Simulation summary

We ran WC on ZrCu2In in Fm-3m and found that its mean atomic volume is 16.0 Å^3/atom. When it is measured, the volume is 16.15 Å³/atom (diffraction).
When AgCd₂InO₄ in I-42m, no. 121 is calculated with SevenNet-0+D3(BJ) (machine-learned potential), the mean atomic volume is 16.7 Å^3/atom.
When Hg₂S₂Te₃Zn₃ in R3m, no. 160 is calculated with DFT-PBEsol, the mean atomic volume is 26.8 Å^3/atom.
When B₂NP in R3m, no. 160 is calculated with SevenNet-l3i5 (machine-learned potential), the mean atomic volume is 8.3 Å^3/atom.
When Se₂SnSr in R-3m, no. 166 is calculated with PET-OMAD-S (machine-learned potential), the mean atomic volume is 28.5 Å^3/atom.
When AuCaPbZn₂ in I4mm, no. 107 is calculated with DFT (r2SCAN), the mean atomic volume is 22.2 Å^3/atom.
We ran hybrid DFT (HSE06) on BrLi₄N in R-3m, no. 166 and found that its mean atomic volume is 13.5 Å^3/atom.
We ran hybrid DFT (HSE06) on BaRuIrGe2 in F222 and found that its mean atomic volume is 20.8 Å^3/atom.
When C₂Sc₃ in P-3m1, no. 164 is calculated with DFT-PBEsol, the mean atomic volume is 16.1 Å^3/atom.
When SrMgGaGe2 in I-4m2 is calculated with PET-MAD-S 1.6 (machine-learned potential), the mean atomic volume is 22.4 Å^3/atom.
We ran hybrid DFT (HSE06) on SiZn₄ in I4/m, no. 87 and found that its mean atomic volume is 15.2 Å^3/atom.
When CdHgSnGeAs4 in I-4 is calculated with DFT-PBEsol, the mean atomic volume is 26.6 Å^3/atom.